DFT results

Pt₂Bi₃Sb in P2₁, #4, (100) surface / r2SCAN meta-GGA / WF: 4.3 eV
Sc4GeSe3 in I4/mmm, (100) surface / r2SCAN meta-GGA / WF: 3.2 eV
LuAg₄ in I4/m, #87, (310) surface / r2SCAN meta-GGA / WF: 3.9 eV
Nb₃B₃C in Cmcm, #63, (131) surface / r2SCAN meta-GGA / WF: 4.1 eV
LaRu₂SiC in Cmcm, #63, (112) surface / r2SCAN meta-GGA / WF: 3.7 eV
Nb₆IrAu in Pm-3, #200, (321) surface / r2SCAN meta-GGA / WF: 3.9 eV
B2 NiAl, (211) surface, spin-restricted / r2SCAN meta-GGA / WF: 4.7 eV; vs observed: NiAl (CsCl structure (B2), Pm-3m): work function 4.81 eV ((110) face, photoemission low-energy cutoff)
YNi₂Si in Pnma, #62, (110) surface, spin-restricted / r2SCAN meta-GGA / WF: 3.6 eV
Nb₂RuIr₃ in Cmmm, #65, (111) surface / r2SCAN meta-GGA / WF: 4.4 eV
Ba3YMg4 in P4/mmm, (103) surface / r2SCAN meta-GGA / WF: 2.8 eV
ScTiN₂ in I4₁/amd, #141, (100) surface / r2SCAN meta-GGA / WF: 2.4 eV
Ba₂Zn₃Si in Fmmm, #69, (110) surface / r2SCAN meta-GGA / WF: 2.3 eV